AlB5N6 (space group R32, rhombohedral), +2% equibiaxial strain in (0001), other strain components zero | PBE0@PBE | computed energy gap 5.79 eV
2H-germanium, -2.25% [11-20] uniaxial strain, lateral dimensions fixed | PBEsol | lowest optical phonon frequency at Γ (imaginary shown as negative) 46.49 1/cm
CsRbCo2F8 (space group P4/nmm, tetragonal) | PBE+U | net magnetization 0.00 μB/atom
pyrite-type palladium disulfide (space group Pa-3, cubic) | PET-MAD-S 1.6 (machine-learned potential) (remark: doubtful: it includes the strain energy of another functional's geometry) | relative energy E_rel (reference: Pbca structure) 77.04 meV/atom
GaB2N2P (space group P3m1, trigonal), using the AlB2N2P cell parameters | r2SCAN | hole effective mass mh* harmonically averaged over directions 0.368 mₑ | shear modulus (VRH average) 136.3 GPa | Hill Young's modulus EH 344.6 GPa | stiffness matrix element C11 399.6 GPa | stiffness matrix element C12 188.8 GPa
GaAl2P3 (space group Cmc21, orthorhombic), ordered, space group Cmc21, 33% unlike pairs | PBE+D3(BJ) (remark: doubtful: it includes the strain energy of another functional's geometry) | energy relative to the Cm ordering -0.375 meV/atom
CuFeW2O8 (space group C2/c) | PBE+U | unit-cell edge length a 9.506 Å | lattice parameter b 11.63 Å | unit-cell edge length c 5.051 Å | lattice parameter β (conventional cell) 92.50 degrees
LaCu (space group Pnma, orthorhombic) | r2SCAN (remark: doubtful) | DOS near EF (about ±0.2 eV) 0.595 states/eV per atom
VO2 (space group Pa-3), at 8 GPa | PET-OMat-S (machine-learned potential) | volume 9.2 Å³/atom [measured: VO2 (P21/c) at ambient pressure: volume 9.84 Å³/atom (diffraction)]
rock-salt lead(II) selenide (space group Fm-3m, cubic), (111)-plane biaxial strain: +1% | GW (G0W0@LDA) | computed direct band gap 0.580 eV [measured: unstrained PbSe (rocksalt, Fm-3m): smallest direct gap 0.29 eV (300 K)]
W2ZrC3 (space group P-3m1, trigonal) | PBEsol | formation energy per atom -0.24 eV per atom
Pt3Ag5 (space group Pm, monoclinic) | PBE | DOS near EF (about ±0.2 eV) 0.502 states/eV per atom